When FeCo3Ni2 [P3m1] is calculated with PET-OMat-S (machine-learned potential), the elastic stiffness constant C44 is 69.34 GPa, the Poisson's ratio (Voigt–Reuss–Hill average) is 0.260, the isotropic aggregate V_P is 5.350 km/s, the aggregate shear-wave velocity V_S is 3.048 km/s and the θ_D from elastic constants is 455.6 K.
We ran DFT (PBEsol) on hexagonal MoSeTe [P-6m2] and found that its computed lowest direct band-gap energy E_dir is 0.482 eV.
We ran PBE+U on orthorhombic Co2ZrO5 [Cmcm] and found that its average volume per atom is 12.4 Å^3/atom.
When cubic KSn2 [Fd-3m] (at the lattice parameters of KBi2) is calculated with DFT (PBEsol) (remark: doubtful), the near-Fermi-level density of states (DOS, window half-width ≈ 0.2 eV) is 0.983 states/eV per atom.
We ran MACE-MPA-0 (machine-learned potential) on orthorhombic Ba2ZnGeO5 [Pmm2] (remark: without LO-TO splitting) and found that its highest-frequency Γ mode without LO–TO splitting is 742 cm⁻¹.
When tetragonal GdFe2Ge2 [I4/mmm] is calculated with DFT (PBEsol) (remark: doubtful: the run may have ended in a false, metastable or unconverged electronic or spin state), the magnetization M is 1.29 μB/atom.
When YTaO4 (P2/c) is measured, the optical gap is 5.1 eV (at an unstated temperature, from absorption and luminescence, on a powder). We ran PBE0@PBE on tetragonal YTaO4 [I-4m2] and found that its computed energy gap is 5.10 eV.
When orthorhombic Zn3PAs [Cmme] (external pressure of 16 GPa) is calculated with DFT (r2SCAN), the average volume per atom is 16.4 Å^3/atom.
When trigonal VWCN [P3m1] is calculated with DFT (PBE) (remark: doubtful: it includes the strain energy of another functional's geometry), the formation energy per atom is -0.57 eV/atom.
When monoclinic K6Si2O7 [P21/c] (biaxially strained by +4.5% in the (100) plane) is calculated with DFT (r2SCAN), the lattice parameter a is 6.409 Å, the b-axis length is 9.268 Å, the lattice parameter c is 11.37 Å, the density is 2.490 g/cc, the mean NN distance is 2.052 Å and the shortest O–neighbor distance in the first coordination shell is 1.635 Å.
We ran RPBE on Fe5Co4Pd [P4/m] (-2.4% uniaxial strain along [110]) and found that its magnetization M is 2.05 μB/atom.
When rhombohedral B5AsSb4 [R3m] is calculated with DFT (PBEsol), the computed energy gap is 0.61 eV.